Calculations on wurtzite zinc telluride (under uniaxial strain of +0.8% in the [0001] direction) with bond-order (force field) yield a mean atomic volume of 27 Å³/atom. In the lab, unstrained ZnTe (P63mc) shows a volume of 27.59 Å³/atom (diffraction).
Calculations on 3R-cuprous aluminate (under uniaxial strain of +0.75% in the [11-20] direction) with PET-OMAD-S (machine-learned potential) yield a mean atomic volume of 10 Å³/atom. Measurements on unstrained CuAlO2 (R-3m) find a volume of 10.04 Å³/atom (diffraction).
Calculations on fluorite calcium fluoride (-1% biaxial strain parallel to (001)) with PBEsol yield a mean atomic volume of 13 Å³/atom. Measurements on unstrained CaF2 (Fm-3m) find a volume of 13.59 Å³/atom (298 K, diffraction).
Calculations on rutile hafnia with PET-OMAD-S (machine-learned potential) yield a mean atomic volume of 12 Å³/atom. When HfO2 (P21/c) is measured, the volume is 11.53 Å³/atom (diffraction).
With revPBE, we obtain for RuRhAl2 (space group P4/mmm) (1 + 1 superlattice) a mean atomic volume of 14 Å³/atom.
With PBEsol, we obtain for CsCl-type LiPb a mean atomic volume of 22 Å³/atom. Experimentally, it has a volume of 21.84 Å³/atom (diffraction).
Calculations on AuGa2 (space group Fm-3m) with PBE yield a mean atomic volume of 20 Å³/atom. In the lab, it shows a volume of 18.57 Å³/atom (diffraction).
With AM05, we obtain for wurtzite cadmium selenide (space group P6_3mc) (under an applied pressure of 1 GPa) a mean atomic volume of 28 Å³/atom. In the lab, CdSe (P63mc) at ambient pressure shows a volume of 28.05 Å³/atom (diffraction).
With rev-vdW-DF2, we obtain for CuAu-ordered GaAlAs2 (space group P-4m2) (-1.2% biaxial strain in the (110) plane) a mean atomic volume of 23 Å³/atom.
With LDA, we obtain for Ti2AlN (space group P63/mmc) a mean atomic volume of 13 Å³/atom.
Calculations on antiperovskite InNSc3 (space group Pm-3m) with PET-OMat-S (machine-learned potential) yield a mean atomic volume of 18 Å³/atom. Measurements on it find a volume of 17.60 Å³/atom (diffraction).
Calculations on AlAs2B (space group R3m) with PBE yield a mean atomic volume of 19 Å³/atom.
Calculations on zinc-blende BeSe (space group F-43m) with rSCAN yield a mean atomic volume of 17 Å³/atom.
With PET-OMat-S (machine-learned potential), we obtain for AlCuTi2 (space group I4/mmm) a mean atomic volume of 15 Å³/atom.
With PBEsol, we obtain for Hf2Li (space group I4/mmm) a mean atomic volume of 20 Å³/atom.
With r2SCAN, we obtain for Al (space group Fm-3m) (-0.8% biaxial strain in the (111) plane) a mean atomic volume of 16 Å³/atom. Experimentally, unstrained Al (Fm-3m) has a volume of 16.60 Å³/atom (diffraction).
With LDA, we obtain for beryllium molybdate (space group F-43m) a mean atomic volume of 19 Å³/atom.
With PBEsol, we obtain for D019 GaTi3 a mean atomic volume of 16 Å³/atom. In experiments on it, the volume is 16.54 Å³/atom (diffraction).
Calculations on Sb4ScY3 (space group Pm-3m) with PBEsol yield a mean atomic volume of 28 Å³/atom.
With r2SCAN, we obtain for A15 SnV3 a mean atomic volume of 15 Å³/atom. When it is measured, the volume is 15.39 Å³/atom (diffraction).
Calculations on MgZn3S4 (space group P-43m) with PET-MAD-S 1.6 (machine-learned potential) yield a mean atomic volume of 20 Å³/atom.
With PBE, we obtain for C2HfSi (space group P3m1) a mean atomic volume of 13 Å³/atom.
With PW91, we obtain for AlC2Nb (space group R-3m) a mean atomic volume of 11 Å³/atom.
With PBE+D3(BJ), we obtain for zinc-blende boron phosphide (under uniaxial strain of +2.4% in the [001] direction) a mean atomic volume of 12 Å³/atom. Measurements on unstrained BP (F-43m) find a volume of 11.68 Å³/atom (diffraction).
With LDA, we obtain for beta-cristobalite SiO2 (space group I-42d) (+1% biaxial strain in the (001) plane) a mean atomic volume of 13 Å³/atom. Measurements on unstrained SiO2 (P3121) find a volume of 12.56 Å³/atom (diffraction).
With PBEsol, we obtain for merenskyite (palladium ditelluride) (under an applied pressure of 2 GPa) a mean atomic volume of 23 Å³/atom. As measured, PdTe2 (P-3m1) at ambient pressure has a volume of 23.90 Å³/atom (113 K, diffraction).
With LDA, we obtain for rock-salt rubidium iodide (space group Fm-3m) a mean atomic volume of 45 Å³/atom. Experiment gives it a volume of 49.21 Å³/atom (diffraction).
Calculations on α-germanium monotelluride with CHGNet 0.3.0 (machine-learned potential) yield a mean atomic volume of 27 Å³/atom. In the lab, GeTe (Fm-3m) shows a volume of 27.27 Å³/atom (diffraction).
With rVV10, we obtain for cristobalite-type boron phosphate (space group I-4) (under an applied pressure of 8 GPa) a mean atomic volume of 10 Å³/atom. Experiment gives BPO4 (I-4) at ambient pressure a volume of 10.38 Å³/atom (diffraction).
With GFN1-xTB (tight binding), we obtain for c-boron arsenide (under uniaxial strain of -0.75% in the [110] direction) a mean atomic volume of 13 Å³/atom. As measured, unstrained BAs (F-43m) has a volume of 13.63 Å³/atom (diffraction).
Calculations on Ru3Ag (space group P4/mmm) with PET-OMAD-S (machine-learned potential) yield a mean atomic volume of 14 Å³/atom.
With r2SCAN, we obtain for NaCl-type scandium antimonide a mean atomic volume of 25 Å³/atom. In the lab, it shows a volume of 24.87 Å³/atom (diffraction).